Compound  Symmetry  experiment  Theory  Volume per atom [Å^3/atom]
monoclinic MnIrBr6  C2  -  DFT (r2SCAN)  28.2
monoclinic Ac5Ir2O12  C2/m  -  DFT (r2SCAN)  16.8
beta-Ga2Se3  Cc  volume 24.56 Å³/atom (diffraction)  optB86b-vdW  25.0
La3PTe2  C2/m  -  DFT (r2SCAN)  32.0
Cr4GeS8  F-43m  -  DFT (r2SCAN)  18.5
Ta3Ru4Cu  Pmmm  -  revTPSS  14.8
monoclinic lithium metaarsenate (LiAsO3)  C2/c  volume 11.80 Å³/atom (diffraction)  DFT (r2SCAN)  11.6
Ti5N4  C2/m  -  DFT (r2SCAN)  10.5
orthorhombic Ca2LaRh  Pnma  -  DFT (r2SCAN)  31.3
tetragonal zinc silicon diphosphide (ZnSiP2)  P-4m2  -  DFT (r2SCAN)  18.9
tetragonal LaMgBi2  P4/nmm  -  r2SCAN+rVV10  29.8
Heusler Ni2MnSb  -  volume 13.50 Å³/atom (diffraction)  DFT (PBEsol)  13.3